Simulation summary

Ti7Te [Fm-3m], at 6 GPa | HSE06 | mean density of states in a window of roughly ±0.2 eV centred on E_F: 0.902 states/eV per atom
LiMgPdSn-type CoFeCrGe, -0.8% isotropic strain within the (001) plane | HSE12s | magnetic moment: 1.5 Bohr magnetons per atom; vs measured: unstrained CoFeCrGe (F-43m): saturation moment per atom = 0.7625 μB (polycrystal, 1.8 K, VSM)
Mn3Pt [Pm-3n] | SCAN (remark: not the ground state) | calculated E_g: 0.0 eV; vs measured: Mn3Pt (cubic L1_2, Pm-3m): band gap = 0 eV (metallic, no gap)
Ga2B3N3P2 [I-4m2, tetragonal], P = 6 GPa | r2SCAN (remark: doubtful: the cell's symmetry or starting geometry may have kept it from a lower structure) | mean density of states in a window of roughly ±0.2 eV centred on E_F: 0.329 states/eV per atom
Cu2SrO2 [I41/amd, tetragonal], +2.25% [110] uniaxial strain | PBEsol | hole effective mass (harmonic mean over directions): 0.712 m_e | energy relative to the unstrained structure: 1.178 meV atom⁻¹ | uniaxial stress σ (positive in tension): 1.283 GPa
Al4Ni2IrRh [Pmm2, orthorhombic] | MACE-MPA-0 (machine-learned potential) | lowest zone-center optical phonon frequency (negative if imaginary): 81.08 cm^-1
Zn6S2Te3Se [P1, triclinic], P = 1 GPa | r2SCAN | hole effective mass (harmonic mean over directions): 0.329 m_e
Y5CoAu4 [P4/mmm] | HSE06 | mean density of states in a window of roughly ±0.2 eV centred on E_F: 0.526 states/eV per atom | spin polarization near E_F: -1.15 % | maximum site-projected spin moment: 1.782 μB
Ca2TeSO8 [P-4m2, tetragonal] | HSE06 | E_f: -2.0 eV atom⁻¹
Sn3Pd8 [C2/m, monoclinic], +3% [100] uniaxial strain | PBEsol | calculated E_g: 0.0 eV
Pt3Co4Fe3 [P3m1, trigonal] | r2SCAN | magnetic moment: 1.7 Bohr magnetons per atom
Sn2ZrHfAs2 [P4mm, tetragonal] | PET-OMAD-S (machine-learned potential) (remark: without LO-TO splitting) | highest Γ-point phonon frequency: 229 cm^-1
Ga2AuAgS4 [P2221, orthorhombic] | HSE06 (remark: doubtful: it includes the strain energy of another functional's geometry) | E_f: -0.5 eV atom⁻¹
HfCoNiSi3 [R3m], +0.5% biaxial strain in the (0001) plane | vdW-DF | mean density of states in a window of roughly ±0.2 eV centred on E_F: 0.352 states/eV per atom
Al2W5C3 [R-3m, rhombohedral], -1.5% isotropic strain within the (11-20) plane | r2SCAN | mean atomic volume: 13 Å³ per atom
CdSn4Te5 [I4, tetragonal] | r2SCAN | calculated E_g: 0.0 eV
C2HgN2Se2 [Cmce] | r2SCAN+D3(BJ) | D_calc: 4.484 g/cm³ | mean NN distance: 1.585 Å | a-axis length: 6.364 Å | b: 13.05 Å | lattice parameter c: 7.323 Å | average distance from the Se site to its first coordination shell: 2.208 Å
BiAsTe [Pnma, orthorhombic] | PET-MAD-S 1.6 (machine-learned potential) | bulk modulus: 22 GPa
MgAgZn2Se4 [Ama2] | PBEsol | E_f: -0.6 eV atom⁻¹
Y2SrS3 [P-3m1, trigonal], P3m1 atomic arrangement with 17% mixed pairs | r2SCAN-L (remark: doubtful: it includes the strain energy of another functional's geometry) | E_f: -2.2 eV atom⁻¹
PdMnN2 [I-42d, tetragonal] | LAK (remark: doubtful: the cell's symmetry or starting geometry may have kept it from a lower structure) | mean density of states in a window of roughly ±0.2 eV centred on E_F: 0.783 states/eV per atom
CdZn3Mg4Se8 [C2, monoclinic], +3% [001] uniaxial strain | MACE-MPA-0 (machine-learned potential) | mean atomic volume: 26 Å³ per atom
auric chloride (AuCl3) [P21/c, monoclinic] | r2SCAN+D3(BJ) (remark: doubtful) | hole effective mass (harmonic mean over directions): 2.146 m_e
HgK2SiTe4 [I-42m, tetragonal] | r2SCAN | mean atomic volume: 34 Å³ per atom